Calculated properties

ordered Mg₀.₂₅Zn₀.₇₅O in P3m1, biaxial ε∥ = +0.5%, (0001) plane by DFT-PBE → calculated energy gap 1.1 eV [experimental value: Mg0.25Zn0.75O (alloy, wurtzite, P63mc): band gap 3.8 eV (film, 300 K, optical absorption)]
NiBrI, isolated sheet, using the NiClI cell parameters by PBE+U → calculated energy gap 2.0 eV